According to revTPSS, copper germanide in Pm-3m (remark: doubtful: it includes the strain energy of another functional's geometry) has a formation energy from the elements of -0.04 eV per atom. At the MACE-MPA-0 (machine-learned potential) level, SnPtBa in P-6m2 shows a formation energy from the elements of -0.77 eV per atom. According to rev-vdW-DF2, InB2Sb3 in Fmm2 has a theoretical bandgap of 0.00 eV. At the DFT-PBEsol level, a sheet of SnZrHfSe6 shows a lattice parameter a of 3.751 Å, a unit-cell parameter b of 19.66 Å, an average nearest-neighbor distance ⟨d_NN⟩ of 2.640 Å, a distance between the outermost atomic planes of 3.413 Å, a smallest first-neighbour distance of selenium of 2.602 Å and a largest Se–ligand distance in the first coordination shell of 2.805 Å. According to DFT-PBEsol, LiInAuSn in F-43m has a formation energy from the elements of -0.24 eV per atom. According to SevenNet-0 (machine-learned potential), NaCl-type sodium hydride ((001) biaxial strain, ε = -1%) has an E(ε) − E(0) of 0.359 meV per atom and a mean in-plane normal stress in the tension-positive convention of -0.416 GPa. According to DFT-PBEsol, calcium tellurite in P21/m has a conduction-band effective mass of 0.99 mₑ. At the DFT-PBEsol level, ordered Ga0.5Al0.5Bi in P3m1 (under uniaxial strain of -2.4% in the [0001] direction) shows an E(ε) − E(0) of 4.552 meV per atom and a uniaxial stress σ (positive in tension) of -1.868 GPa. According to HSE06@PBE, LiSbTe2 in R-3m ((0001) biaxial strain, ε = -3%) has a theoretical lowest direct band-gap energy E_dir of 1.309 eV. According to rVV10, NbSiCSn in P3m1 has a N(E) within ~0.4 eV of E_F of 0.723 states/eV per atom. According to DFT (r2SCAN), Ta in Fm-3m has a volume of 18.7 Å³/atom. As measured, Ta (P-421m) has a volume of 18.41 Å³/atom (diffraction). At the DFT (r2SCAN) level, Ta2VTi2C5 in R-3m ((0001) biaxial strain, ε = -1.5%) shows an E(ε) − E(0) of 9.532 meV per atom and a mean in-plane normal stress in the tension-positive convention of -10.12 GPa. According to DFT (LDA), Be4Se3S in P-43m (-3% biaxial strain in the (111) plane) (remark: doubtful) has a softest optical mode frequency at q = 0 (negative if unstable) of 137.0 cm-1. At the GW (G0W0@PBE) level, In2AlN3 in P-3m1 shows a theoretical bandgap of 1.62 eV. At the Stillinger-Weber (force field) level, zinc-blende ZnS in F-43m ((001) biaxial strain, ε = -1.2%) shows a volume of 19.6 Å³/atom. Measurements on unstrained ZnS (F-43m) find a volume of 20.51 Å³/atom (diffraction). At the DFT-PBEsol level, BiAlSr2O6 in Fm-3m shows a formation energy from the elements of -2.35 eV per atom. According to DFT-PBEsol, AlIn6As4Sb3 in R3m ((0001) biaxial strain, ε = -2%) has an E(ε) − E(0) of 7.905 meV per atom and a mean in-plane normal stress in the tension-positive convention of -2.208 GPa. At the MACE-MPA-0 (machine-learned potential) level, Cu3Au-type AuAg3 shows a volume of 18.0 Å³/atom. According to EAM (force field), ZrTa in Cmmm has a compression modulus of 148 GPa. At the r²SCAN+D3(BJ) level, InGa7Se7S in P3m1 (+2.25% shear strain between [1-100] and [0001]) shows a hole effective mass (harmonic mean over directions) of 0.352 mₑ, an E(ε) − E(0) of 0.353 meV per atom and a shear stress component of 0.215 GPa. According to DFT-PBE, tetragonal strontium hafnate in I4/mcm (under uniaxial strain of +1.5% in the [100] direction) has an E(ε) − E(0) of 1.916 meV per atom and a uniaxial stress σ (positive in tension) of 3.135 GPa. At the DFT-PBE level, ordered CuAl0.5Ga0.5O2 in P-3m1 ((10-10) biaxial strain, ε = -1.6%) shows a theoretical bandgap of 1.34 eV. As measured, unstrained CuAl0.5Ga0.5O2 (alloy, R-3m) has a band gap of 2.84 eV (optical absorption). At the DFT (r2SCAN) level, delafossite copper tantalum nitride in R-3m (under uniaxial strain of -1% in the [1-100] direction) shows a hole effective mass (harmonic mean over directions) of 0.349 mₑ, an E(ε) − E(0) of 1.438 meV per atom and a uniaxial stress σ (positive in tension) of -3.465 GPa. At the DFT-PBE level, a sheet of scandium(III) telluride (-2% uniaxial strain along the shortest lattice vector) shows a softest optical mode frequency at q = 0 (negative if unstable) of 44.11 cm-1. According to DFT-PBEsol, iron(II,III) oxide in Fd-3m ((110) biaxial strain, ε = -1.6%) (remark: not the ground state) has a N(E) within ~0.4 eV of E_F of 0.860 states/eV per atom, a spin polarisation of the electronic states near the Fermi level of -91.12 %, a largest on-site spin moment of 3.352 Bohr magnetons, an E(ε) − E(0) of 2.298 meV per atom and a mean in-plane normal stress in the tension-positive convention of -2.863 GPa. Measurements on unstrained Fe3O4 (Fd-3m) find an ordered moment of 3.7 μB (powder, for Fe, 298 K, B (octahedral) site, room temperature uncertain). At the DFT-PBE level, ordered Hf0.5Zr0.5O2 in P-421m shows a formation energy from the elements of -3.48 eV per atom. According to DFT-PBEsol, Ir5Y in P6/mmm has an elastic constant C33 of 542.7 GPa, an elastic constant C44 of 106.8 GPa, a ν_VRH of 0.307, an aggregate compressional wave velocity V_P of 4.907 km/s, a S-wave velocity of the polycrystalline material of 2.588 km/s and a Θ_D (elastic) of 335.4 K. According to DFT-PBEsol, magnesium metasilicate in Imm2 (relaxed from the Imm2 structure) has an ε_s of 12.4. Experiment gives MgSiO3 (phase not stated) a static permittivity of 6 (ceramic, at 1 MHz). According to DFT-PBEsol, Sn4CdS5 in I4/mmm ((001) biaxial strain, ε = +0.75%) has an E(ε) − E(0) of 1.022 meV per atom and a mean in-plane normal stress in the tension-positive convention of 1.045 GPa. According to rev-vdW-DF2, GaBiSe2Te in R3m has a formation energy from the elements of -0.30 eV per atom. According to PET-OMAD-S (machine-learned potential), ordered Ge1.5Si1.5N4 in Cc has a Θ_D (elastic) of 729.9 K. According to DFT (LDA), PdO8ICl in R3 has a formation energy from the elements of -0.09 eV per atom.